Simulation summary

Task: estimate the LDA result for a two-dimensional (2D) nanosheet of 3R-MoS2 (2 layers thick) (remark: doubtful).
Answer: ionization potential (IP) 5.64 eV
Measurements on MoS2 (2H monolayer, P63/mmc) find an ionisation energy of 6.02 eV (monolayer, UPS).

Q: What does CHGNet 0.3.0 (machine-learned potential) give for the (010) surface of MgZn2SeTe2 (Imm2) (6.4 Å film)?
A: The surface energy γ is 0.19 J/m^2.

Q: What does PBE give for Al4Ni3 (C2/m)?
A: The shortest interatomic distance d_min is 2.401 angstrom.

Task: estimate the PBE result for Li2ClI (R-3m).
Answer: atomic volume 22.2 Å³ per atom

Task: estimate the PBEsol result for Al4Rh3Ru (Im-3m).
Answer: near-Fermi-level density of states (DOS, window half-width ≈ 0.4 eV) 0.191 states/eV per atom, Voigt–Reuss–Hill shear modulus 122.6 GPa, Young's modulus (Voigt–Reuss–Hill average) 309.4 GPa, highest Γ-point phonon frequency of the simulation cell 354.0 cm^-1, ΔH_mix relative to RhAl (Pm-3m) and RuAl (Pm-3m) -50.73 meV atom⁻¹ and polycrystalline Poisson's ratio ν (Hill average) 0.261

Task: estimate the PET-OMAD-S (machine-learned potential) result for GaBP2 (P3m1).
Answer: atomic volume 15.5 Å³ per atom

Q: What does LDA give for rhombohedral GeTe(11-20) surface (12.7-Å-thick slab)?
A: The surface energy γ is 0.44 J/m^2.

Q: What does PBEsol give for the Zn_Ir defect (next to 2 Ir, 2 Ni and 6 Si) in NiPtIr2Si4 (Pm) (1 out of 8)?
A: The near-Fermi-level density of states (DOS, window half-width ≈ 0.4 eV) is 0.229 states/eV per atom.

Task: estimate the r2SCAN result for W (Im-3m).
Answer: near-Fermi-level density of states (DOS, window half-width ≈ 0.4 eV) 0.429 states/eV per atom, Voigt–Reuss–Hill shear modulus 171.8 GPa, Young's modulus (Voigt–Reuss–Hill average) 437.5 GPa, c11 568.5 GPa, c12 198.2 GPa and c44 163.5 GPa
Experiment gives it a shear modulus of 151.4 GPa (single crystal, maximum over crystal directions), a Young's modulus of 407 GPa (bcc, 298 K), a C11 of 523 GPa (bcc, single crystal, 298 K), a C12 of 204.37 GPa (cubic, single crystal, 297 K) and a C44 of 160.7 GPa (single crystal, 300 K, adiabatic).

Task: estimate the PBEsol result for ordered TiGe0.5Si1.5(100) surface (C2) (8.4-Å-thick slab).
Answer: work function Φ 4.27 eV

Task: estimate the r²SCAN+D3(BJ) result for MoSSe (Cm).
Answer: average interlayer spacing 6.352 angstrom

Task: estimate the HSEsol result for a two-dimensional (2D) nanosheet of CdI2-type SnSe2 (2 layers thick).
Answer: electron affinity 5.27 eV
In the lab, SnSe2 (P-3m1) shows an electron affinity of 5.18 eV (n-type).